First-principles data

We ran PBEsol on ScZnInO$_{4}$ (space group #160) and found that its a-axis lattice constant is 3.392 Å, its unit-cell edge length c is 26.36 Å, its density is 5.482 g/cm3, its average distance from each atom to its closest neighbor is 2.025 Å, its shortest O–neighbor distance in the first coordination shell is 1.959 Å and its longest O–X distance (X = first-shell neighbor) is 2.227 Å. When In$_{2}$GaP$_{3}$ (space group #156) is calculated with PBE, the a-axis lattice constant is 4.106 Å, the unit-cell edge length c is 10.08 Å, the density is 4.425 g/cm3, the average distance from each atom to its closest neighbor is 2.478 Å, the shortest Ga–neighbor distance in the first coordination shell is 2.381 Å and the longest Ga–X distance (X = first-shell neighbor) is 2.478 Å. We ran PBE on TmFe2Co4Sn6 (space group Immm) and found that its a-axis lattice constant is 5.471 Å, its b-axis length is 8.725 Å and its unit-cell edge length c is 9.192 Å. We ran PBE on η2-AlCu (space group C2/m) (+1.6% biaxial strain in the (100) plane) and found that its a-axis lattice constant is 12.10 Å, its b-axis length is 4.164 Å, its unit-cell edge length c is 7.033 Å, its density is 5.216 g/cm3, its average distance from each atom to its closest neighbor is 2.484 Å and its shortest Al–neighbor distance in the first coordination shell is 2.396 Å. Experimentally, unstrained AlCu (η, C2/m) has a density of 5.31 g/cm³. When ZnGeN2 (space group R3m) (at 12 GPa) is calculated with PBEsol, the a-axis lattice constant is 3.116 Å, the unit-cell edge length c is 15.44 Å, the density is 6.373 g/cm3 and the average distance from each atom to its closest neighbor is 1.841 Å. We ran PBEsol on GaN (gallium nitride) and found that its a-axis lattice constant is 3.182 Å, its unit-cell edge length c is 5.184 Å, its density is 6.117 g/cm3, its average distance from each atom to its closest neighbor is 1.945 Å and its d$_{min}$(Ga–any atom) is 1.945 Å. When GaN (P63mc) is measured, a = 3.19, c = 5.19 Å (hexagonal) and the density is 6.15 g/cm³ (298 K). When SnPbZr2O6 (space group Pmm2) (+1.5% uniaxial strain along [010]) is calculated with PBE, the a-axis lattice constant is 4.123 Å, the b-axis length is 8.429 Å, the unit-cell edge length c is 4.305 Å, the density is 6.707 g/cm3, the average distance from each atom to its closest neighbor is 2.137 Å and the shortest Zr–neighbor distance in the first coordination shell is 1.970 Å. When In2AlP2As (space group P3m1) (-3% biaxial strain in the (0001) plane) is calculated with PBE, the a-axis lattice constant is 4.037 Å, the unit-cell edge length c is 10.35 Å, the density is 4.476 g/cm3, the average distance from each atom to its closest neighbor is 2.463 Å, the shortest P–neighbor distance in the first coordination shell is 2.369 Å and the longest P–X distance (X = first-shell neighbor) is 2.559 Å. We ran PBEsol on MgZn$_{2}$O$_{3}$ (space group #36) (-3% biaxial strain in the (001) plane) and found that its a-axis lattice constant is 3.164 Å, its b-axis length is 16.33 Å, its unit-cell edge length c is 5.338 Å, its density is 4.891 g/cm3, its average distance from each atom to its closest neighbor is 1.948 Å and its shortest Zn–neighbor distance in the first coordination shell is 1.955 Å. We ran PBE on hexagonal Fe$_{3}$Sn (no spin) and found that its a-axis lattice constant is 5.334 Å, its unit-cell edge length c is 4.167 Å, its density is 9.257 g/cm3 and its average distance from each atom to its closest neighbor is 2.515 Å. When Fe3Sn (P63/mmc) is measured, a = 5.463, c = 4.355 Å (powder X-ray diffraction). We ran r2SCAN on B27 titanium monosilicide (+3.6% biaxial strain in the (001) plane) and found that its a-axis lattice constant is 6.744 Å, its b-axis length is 3.764 Å, its unit-cell edge length c is 4.902 Å, its density is 4.054 g/cm3, its average distance from each atom to its closest neighbor is 2.500 Å and its shortest Ti–neighbor distance in the first coordination shell is 2.565 Å. In experiments on TiSi (Pnma), a = 6.55, b = 3.64, c = 4.99 Å (published cell of synthetic TiSi, on the paper's own axes). In experiments on unstrained TiSi (FeB type, Pnma), the density is 4.34 g/cm³. We ran PBE on CrB-type SrSi (space group Cmcm) and found that its a-axis lattice constant is 4.816 Å, its b-axis length is 11.40 Å, its unit-cell edge length c is 4.048 Å, its density is 3.459 g/cm3 and its average distance from each atom to its closest neighbor is 2.877 Å. Measurements on SrSi (Cmcm) find a = 4.826, b = 11.337, c = 4.052 Å (on the paper's own axes) and a density of 3.39 g/cm³ (CrB type (CaSi isotype), single crystal). We ran LDA on Ni (nickel) (space group #139) (at 4 GPa) and found that its a-axis lattice constant is 2.848 Å, its unit-cell edge length c is 2.459 Å, its density is 9.771 g/cm3, its average distance from each atom to its closest neighbor is 2.360 Å, its shortest Ni–neighbor distance in the first coordination shell is 2.360 Å and its longest Ni–X distance (X = first-shell neighbor) is 2.459 Å. Measurements on Ni (cubic, Fm-3m) at ambient pressure find a density of 8.9 g/cm³ (293 K). When Pb$_{2}$HfSnO$_{6}$ (space group #123) (at 20 GPa) is calculated with r2SCAN, the a-axis lattice constant is 3.985 Å, the unit-cell edge length c is 7.921 Å, the density is 10.66 g/cm3, the average distance from each atom to its closest neighbor is 2.146 Å, the shortest Hf–neighbor distance in the first coordination shell is 1.993 Å and the longest Hf–X distance (X = first-shell neighbor) is 1.995 Å. We ran PBE on W$_{3}$O$_{8}$ (space group #65) (+0.75% biaxial strain in the (001) plane) and found that its a-axis lattice constant is 6.592 Å, its b-axis length is 10.37 Å, its unit-cell edge length c is 3.810 Å, its density is 8.669 g/cm3, its average distance from each atom to its closest neighbor is 1.926 Å and its shortest W–neighbor distance in the first coordination shell is 1.905 Å. When C15 LaNi$_{2}$ (space group #227) is calculated with PBE, the a-axis lattice constant is 7.374 Å, the density is 8.491 g/cm3, the average distance from each atom to its closest neighbor is 2.757 Å, the shortest La–neighbor distance in the first coordination shell is 3.057 Å and the longest La–X distance (X = first-shell neighbor) is 3.193 Å. In the lab, LaNi2 (Fd-3m) shows a = 7.34 Å (C15).